Computed values

triclinic C10H6S2 (space group #2), under an applied pressure of 2 GPa / r²SCAN+D3(BJ) / first-shell H bond distance (max.): 1.080 Å / dilatation ΔV/V: -10.47 %
trigonal Bi2Se3 (space group #159), +1% (10-10) biaxial strain / GFN1-xTB (tight binding) / volume: 25.3 Å³/atom [experimental value: unstrained Bi2Se3 (R-3m): volume 28.38 Å³/atom (diffraction)]
monoclinic ScAg2BiS4 (space group #10) / PET-MAD-S 1.6+D3(BJ) (machine-learned potential) / volume: 20.5 Å³/atom
9R-BaGeO3 / DFT-PBEsol / volume: 12.9 Å³/atom
ecandrewsite (ZnTiO3) / hybrid DFT (HSE06) / volume: 10.4 Å³/atom
tetragonal Pd4Ni5 (space group #87) / DFT-PBEsol / N(E) within ~0.2 eV of EF: 1.464 states/eV per atom / spin polarisation near the Fermi level: -74.77 % / largest on-site spin moment: 0.790 Bohr magnetons
rhombohedral Li5HF4 (space group #166), +4.5% biaxial strain parallel to (0001), zero out-of-plane strain / DFT (LDA) (remark: doubtful) / me*: 0.75 mₑ
triclinic C23H12F3NO6Te4 (space group #2) / MS-B86bl (remark: doubtful) / me*: 3.86 mₑ